DFT results

Q: What does MS2 give for cubic VAu (space group Pm-3m, #221) (remark: doubtful)?
A: The DOS within ~0.2 eV of EF is 1.038 states/eV per atom.

Q: What does r2SCAN+D3(BJ)-ATM give for C4H6N6O3 (space group C2/c) (at 1 GPa) (remark: doubtful)?
A: The mh* (harmonic average over directions) is 4.273 m₀.

Task: estimate the SevenNet-0 (machine-learned potential) result for TiAgPtAl (space group I-4m2) (remark: without LO-TO splitting).
Answer: ω_max(Γ) 225 cm-1

Q: What does PBEsol give for tetragonal Fr2NaLiSe2 (space group P-4m2, #115) (+3% uniaxial strain along [100])?
A: The median energy of optical transitions is 5.163 eV, the strain energy per atom is 2.181 meV atom⁻¹ and the tension-positive uniaxial stress is 0.755 GPa.

Q: What does SOGGA give for monoclinic Mn2Fe2PtNi3 (space group C2/m, #12)?
A: The DOS within ~0.4 eV of EF is 0.993 states/eV per atom and the largest single-site spin moment (m_max) is 3.015 μB.

Task: estimate the vdW-DF3-opt1 result for tetragonal Sc2AuAl (space group P4/mmm, #123).
Answer: formation energy from the elements -0.66 eV atom⁻¹

Q: What does vdW-DF-cx give for triclinic C20H20F6O4PS12 (space group P-1, #2) (-0.75% uniaxial strain along [010])?
A: The DOS within ~0.4 eV of EF is 0.068 states/eV per atom.

Experiment gives Sn (I41/amd) a volume of 27.06 Å³/atom (298 K, diffraction).
Q: What does PBEsol give for Sn (space group P43212)?
A: The volume is 29.5 Å³/atom.

Task: estimate the r2SCAN result for monoclinic La2C2As4ClF (space group Pm, #6).
Answer: volume 25.1 Å³/atom

In experiments on CsPbI3 (Pnma), the volume is 47.46 Å³/atom (295 K, diffraction).
Q: What does MACE-MPA-0 (machine-learned potential) give for alpha-CsPbI3 (space group Pm-3m)?
A: The volume is 52.7 Å³/atom.

Q: What does rev-vdW-DF2 give for trigonal Hf4ZrSe8Te2 (space group P3m1, #156) (at 2 GPa)?
A: The volume is 24.6 Å³/atom.

Q: What does rMS-RPBEl give for hexagonal UPt4B (space group P6/mmm, #191) (+1.5% biaxial strain in the (11-20) plane, other dimensions held) (remark: doubtful: the cells may be in different spin or electronic states, so their differences needn't come from the stated change)?
A: The magnetization M is 0.37 Bohr magnetons per atom.

Task: estimate the rVV10 result for triclinic C4H5N3O2 (space group P1, #1) (at 4 GPa).
Answer: mh* (harmonic average over directions) 1.238 m₀

Task: estimate the PBEsol+DMFT result for tetragonal BaVMnP2 (space group I-4m2, #119) (-2.25% biaxial strain in the (001) plane, other dimensions held).
Answer: calculated band gap 0.00 eV

Task: estimate the EAM (force field) result for monoclinic Pt2NiCo3 (space group C2/m, #12).
Answer: GH 57.10 GPa, isotropic Young's modulus in the Voigt–Reuss–Hill (VRH) scheme 156.4 GPa, ν_VRH 0.370, aggregate compressional wave velocity VP 4.397 km s⁻¹, aggregate shear-wave velocity VS 2.000 km s⁻¹ and elastic Debye temperature θD 292.1 K

Task: estimate the PBEsol result for tetragonal MgTl2HfTe4 (space group P4_2/mcm, #132).
Answer: DOS within ~0.4 eV of EF 0.272 states/eV per atom and relative energy vs. I-42m ordering 69.91 meV atom⁻¹

Task: estimate the r2SCAN result for rhombohedral Sc2TiInO6 (space group R3, #146) (at 4 GPa).
Answer: a 5.307 angstrom, unit-cell parameter c 14.20 angstrom, ρ 5.014 g/cm^3, average nearest-neighbor distance ⟨dNN⟩ 2.041 angstrom, distance from scandium to the closest atom in its first coordination shell 2.057 angstrom and longest Sc–neighbour distance in the first coordination sphere 2.194 angstrom

Q: What does HSE12+SOC give for MoWCo4Ni2 (space group Cmmm) (-1.2% biaxial strain in the (010) plane)?
A: The calculated band gap is 0.00 eV.

Task: estimate the r2SCAN result for tetragonal Ti2Fe2Ir2SnAl (space group P-4m2, #115).
Answer: a 4.250 angstrom, unit-cell parameter c 6.253 angstrom, ρ 10.84 g/cm^3, average nearest-neighbor distance ⟨dNN⟩ 2.615 angstrom, distance from iron to the closest atom in its first coordination shell 2.607 angstrom and longest Fe–neighbour distance in the first coordination sphere 3.260 angstrom

Task: estimate the vdW-DF result for orthorhombic NiAl3 (space group Pmmm, #47) (+1.6% biaxial strain in the (001) plane).
Answer: lowest optical phonon frequency at Γ (imaginary shown as negative) 108.6 cm-1

Task: estimate the PBEsol result for hexagonal Mn3Sn (space group P6_3/mmc, #194) (at 6 GPa).
Answer: magnetization M 1.21 Bohr magnetons per atom

Q: What does PBEsol give for orthorhombic Al4Se4TeS (space group Pmm2, #25) (+3% biaxial strain in the (100) plane, other dimensions held)?
A: The calculated direct gap Eg,dir is 2.232 eV.

Task: estimate the HSE06 result for monoclinic Sn2NbVO8F2 (space group Cm, #8).
Answer: formation energy from the elements -2.28 eV atom⁻¹

Task: estimate the r2SCAN result for trigonal RuMo4Ni (space group P3m1, #156) (at 7.5 GPa).
Answer: DOS within ~0.2 eV of EF 0.867 states/eV per atom